compound & space group & system & method & remark & result & experimental value \\
\hline
MnNi$_{4}$ & I4/mmm & (1 1 0) facet, film 6.9 angstroms in thickness & vdW-DF & doubtful & average DOS within approximately ±0.2 eV of the Fermi level 1.970 states/eV per atom & - \\
BN (boron nitride) & P$\bar{6}$m2 & Sn$_{B}$ (site 1 of 2), sublattice concentration 1/18 & revTPSS & - & total magnetic moment per cell 1 μ_B; maximum atom-resolved spin moment 0.321 μ_B & - \\
InGaAs$_{2}$ & P3m1 & (11$\bar{2}$0) facet, film 4.2 angstroms in thickness & optB88-vdW & doubtful: it includes the strain energy of another functional's geometry & specific surface energy 0.50 J/m^2 & - \\
Si3CGe2 & Imm2 & (100) surface, 3.6 Å film & DFT (PBEsol) & - & VBM depth below vacuum 5.04 eV & - \\
B2 LaZn & - & Li$_{Zn}$, sublattice concentration 1/16 & DFT (PBE) & - & average DOS within approximately ±0.4 eV of the Fermi level 1.007 states/eV per atom & - \\
β-quartz germania & - & - & revPBE & - & cell volume per atom 17.4 A^3/atom & GeO2 (P42/mnm): volume = 9.22 Å³/atom (diffraction) \\
Sb$_{2}$SeTe$_{2}$ & Pm & - & HSE06@PBE & doubtful: the gap is so narrow that the bands may be crossed or inverted & calculated bandgap 0.07 eV & Sb2SeTe2 (alloy, R-3m): band gap = 0.38 eV (4.2 K, infrared transmission) \\
PdAu & - & (11-20) film, about 7 Å thick ({110} on the underlying cubic axes) & DFT (PBEsol) & - & average DOS within approximately ±0.2 eV of the Fermi level 0.812 states/eV per atom & - \\